Computed values

ordered Ba0.5Sr0.5HfTe3 (space group Pmc21, #26) / r2SCAN+rVV10 / volume per atom 32.5 Å^3/atom
Al2KPS6 (space group I422, #97) / r²SCAN / incompressibility 14 GPa
calcium tetrafluoroberyllate (CaBeF4) (space group Cmcm, #63) / r2SCAN0 / volume per atom 11.8 Å^3/atom
Li5Ta3S10 (space group C2/m) / r²SCAN / computed energy gap 0.00 eV
Be4NiFe (space group P4/mmm, #123), non-spin-polarized / r²SCAN / ρ_calc 4.95 g/cc / atomisation energy per atom 4.20 eV/atom / density of states at the Fermi energy 0.71 per eV per atom
ordered NaIn0.5Ga0.5Te2 (space group I-4, #82) / r²SCAN / heat of formation -0.73 eV/atom
delafossite silver aluminium oxide (space group R-3m, #166) / r²SCAN / computed energy gap 1.86 eV [measured: band gap 3.2 eV (3-layer polytype, powder, diffuse reflectance)]
BiSnS2 (space group R-3m) / r²SCAN / net magnetic moment μ 0.00 Bohr magnetons per atom
Bi3SBr7 (space group P3m1) / r2SCAN+D4 / heat of formation -0.77 eV/atom
OsFe3N4 (space group I-42m, #121) / r²SCAN / ρ_calc 7.50 g/cc / atomisation energy per atom 5.07 eV/atom / density of states at the Fermi energy 0.296 per eV per atom
Y3PS3 (space group R3c, #161) / r2SCAN+rVV10 / volume per atom 20.8 Å^3/atom
Ir2Sn3Bi3 (space group R-3) / r²SCAN / incompressibility 82 GPa